hexagonal LiAg [P6_3/mmc, no. 194] | DFT-PBE | atomic volume 16.6 Å³/atom [experiment: LiAg (Pm-3m): volume 15.90 Å³/atom (diffraction)]
NiSi2 [Fm-3m] | DFT-r2SCAN | atomic volume 13.0 Å³/atom [experiment: volume 13.17 Å³/atom (diffraction)]
monoclinic SnSi5Ge5C [Pm, no. 6] | DFT-r2SCAN | atomic volume 20.3 Å³/atom
ZnS [P42/mnm] | PET-OMat-S (machine-learned potential) | atomic volume 21.2 Å³/atom [experiment: ZnS (10-layer polytype, P63mc): volume 19.76 Å³/atom (diffraction)]
hexagonal Ni2AgIn [P-6m2, no. 187] | DFT-PBEsol | atomic volume 15.8 Å³/atom
tetragonal HfWTe8 [P422, no. 89] | SevenNet-0 (machine-learned potential) | atomic volume 30.9 Å³/atom
monoclinic Cd2HgZnTe4 [C2, no. 5] | PET-OMat-S+D3(BJ) (machine-learned potential) | atomic volume 33.1 Å³/atom
orthorhombic HfN [Immm, no. 71] | PET-OMat-S (machine-learned potential) | atomic volume 11.6 Å³/atom [experiment: HfN (Fm-3m): volume 11.53 Å³/atom (diffraction)]
orthorhombic Fe2PtPd [Pmmm, no. 47] | DFT-PBEsol | atomic volume 13.3 Å³/atom
tetragonal NbN [I4_1md, no. 109] | AM05 | atomic volume 10.7 Å³/atom [experiment: NbN (Fm-3m): volume 10.50 Å³/atom (diffraction)]
trigonal Te [P3_221, no. 154] | PW91 | atomic volume 35.0 Å³/atom [experiment: volume 33.99 Å³/atom (diffraction)]
monoclinic BiSb3Te6 [Pm, no. 6] | PET-MAD-S 1.6+D3(BJ) (machine-learned potential) | atomic volume 33.4 Å³/atom